DFT results

KCdP in P63/mmc / PBEsol+D3(BJ) (remark: without LO-TO splitting) / highest phonon wavenumber at q = 0 (without LO–TO splitting) 296 cm^-1
ordered Cd0.8Hg0.2Se in R3m, at 8 GPa / r2SCAN (remark: without LO-TO splitting) / highest phonon wavenumber at q = 0 (without LO–TO splitting) 228 cm^-1
3R-InSe, +2.4% biaxial strain parallel to (0001), zero out-of-plane strain / r²SCAN+D3(BJ) (remark: without LO-TO splitting) / highest phonon wavenumber at q = 0 (without LO–TO splitting) 218 cm^-1 [lab value: unstrained InSe (γ (3R), R3m): highest zone-centre phonon = 225 cm⁻¹ (single crystal, A1 nonpolar mode, Raman scattering)]
2H-WSe2 in P63/mmc, +4.5% shear strain between [1-100] and [11-20] / GFN1-xTB (tight binding) (remark: without LO-TO splitting) / highest phonon wavenumber at q = 0 (without LO–TO splitting) 311 cm^-1 [lab value: unstrained WSe2 (P63/mmc): highest zone-centre phonon = 310 cm⁻¹ (resonant Raman scattering)]
RhSn2 in I4/mcm, +3% (110) biaxial strain / HSE12s (remark: without LO-TO splitting) / highest phonon wavenumber at q = 0 (without LO–TO splitting) 209 cm^-1
V5Mo in Cmmm / PET-OMat-S (machine-learned potential) (remark: without LO-TO splitting) / highest phonon wavenumber at q = 0 (without LO–TO splitting) 279 cm^-1
CdB2O4 in Cccm, -0.8% uniaxial strain along [100] / PBEsol (remark: without LO-TO splitting) / highest phonon wavenumber at q = 0 (without LO–TO splitting) 1234 cm^-1
Nb5Sn in Cmmm / PBEsol (remark: without LO-TO splitting) / highest phonon wavenumber at q = 0 (without LO–TO splitting) 251 cm^-1
SrZnO2 in R-3m, -1% biaxial strain in the (10-10) plane / r2SCAN (remark: without LO-TO splitting) / highest phonon wavenumber at q = 0 (without LO–TO splitting) 780 cm^-1
rock-salt MgSe in Fm-3m, ε_[001] = +1.2%, uniaxial / PBEsol (remark: without LO-TO splitting) / highest phonon wavenumber at q = 0 (without LO–TO splitting) 196 cm^-1
TaW4 in R-3m, +2% (11-20) biaxial strain / PBEsol (remark: without LO-TO splitting) / highest phonon wavenumber at q = 0 (without LO–TO splitting) 201 cm^-1
KBrCl2 in R-3m / LDA (remark: without LO-TO splitting) / highest phonon wavenumber at q = 0 (without LO–TO splitting) 286 cm^-1
CsCdP in P-6m2 / PET-OMat-S (machine-learned potential) (remark: without LO-TO splitting) / highest phonon wavenumber at q = 0 (without LO–TO splitting) 247 cm^-1
thortveitite-type In2Ge2O7 / PBEsol (remark: without LO-TO splitting) / highest phonon wavenumber at q = 0 (without LO–TO splitting) 979 cm^-1
Sr2AlNbO6 in Fm-3m, +4.5% uniaxial strain along [111] / r2SCAN (remark: without LO-TO splitting) / highest phonon wavenumber at q = 0 (without LO–TO splitting) 818 cm^-1
ZrS2 in R-3m / vdW-DF-cx (remark: without LO-TO splitting) / highest phonon wavenumber at q = 0 (without LO–TO splitting) 321 cm^-1 [lab value: ZrS2 (P-3m1): highest zone-centre phonon = 335 cm⁻¹ (Raman at room temperature)]
In3GaAlN5 in R3m, +3% (10-10) biaxial strain / PBEsol (remark: without LO-TO splitting) / highest phonon wavenumber at q = 0 (without LO–TO splitting) 710 cm^-1
Mg3Hg3S4Te2 in P3m1 / MACE-MPA-0 (machine-learned potential) (remark: without LO-TO splitting) / highest phonon wavenumber at q = 0 (without LO–TO splitting) 332 cm^-1
stannite CuZn2InS4 in I-42m, ε_[110] = +1.6%, uniaxial / r2SCAN (remark: without LO-TO splitting) / highest phonon wavenumber at q = 0 (without LO–TO splitting) 333 cm^-1
CdZn6S7 in R3m / r2SCAN (remark: without LO-TO splitting) / highest phonon wavenumber at q = 0 (without LO–TO splitting) 348 cm^-1
LaTeF in P4/nmm / r2SCAN (remark: without LO-TO splitting) / highest phonon wavenumber at q = 0 (without LO–TO splitting) 268 cm^-1
Cd2AsBr in I-42d / PET-OMAD-S (machine-learned potential) (remark: without LO-TO splitting) / highest phonon wavenumber at q = 0 (without LO–TO splitting) 246 cm^-1
SnHg4Se5 in I-4, using the SnCd4Se5 cell parameters / PBEsol (remark: without LO-TO splitting) / highest phonon wavenumber at q = 0 (without LO–TO splitting) 174 cm^-1
CaAuO2 in C2/m / PBEsol (remark: without LO-TO splitting) / highest phonon wavenumber at q = 0 (without LO–TO splitting) 590 cm^-1